First-principles data

crystal & symmetry & system & measured & theory & V/N [Å³ per atom] \\
\hline
MgCd$_2$Se$_3$ & Cmc2$_1$, No. 36 & - & - & DFT (PBEsol) & 27.5 \\
O3-NaRhO$_2$ & R$\bar{3}$m, No. 166 & (0001)-plane biaxial strain: -0.75% & unstrained NaRhO2 (R-3m): volume 10.75 Å³/atom (diffraction) & DFT (PBE) & 11.1 \\
GaAl$_3$As$_4$ & Amm2, No. 38 & uniaxial strain ∥ [100]: +1.5% & - & DFT (PBEsol) & 23.0 \\
In$_2$GaBN$_4$ & P3m1, No. 156 & - & - & PET-MAD-S 1.6 (machine-learned potential) & 12.1 \\
Fe$_2$AuGe$_2$ & Pmma, No. 51 & - & - & DFT (PBE) & 15.1 \\
MgCdIn$_4$Se$_8$ & F$\bar{4}$3m, No. 216 & - & - & PET-OMAD-S (machine-learned potential) & 26.0 \\
BaSrTiSnO$_6$ & Pmmm, No. 47 & - & - & rigid-ion Morse (force field) & 13.1 \\
HfZrNb$_2$O$_8$ & P$\bar{4}$m2, No. 115 & (001)-plane biaxial strain: -3% & - & SevenNet-0 (machine-learned potential) & 10.9 \\
LiAg$_2$Ge & Fm$\bar{3}$m, No. 225 & - & volume 15.82 Å³/atom (diffraction) & r2SCAN meta-GGA & 16.2 \\
MgCdSn2O6 & R3 & +4.5% uniaxial strain along [0001] & - & PET-OMAD-S+D3(BJ) (machine-learned potential) & 12.2 \\
CaCdO2 & P4/mmm & +1.2% biaxial strain in the (001) plane & - & DFT-LDA & 12.9 \\
CsLiS$_2$ & P3m1, No. 156 & - & - & DFT (PBE) & 31.1 \\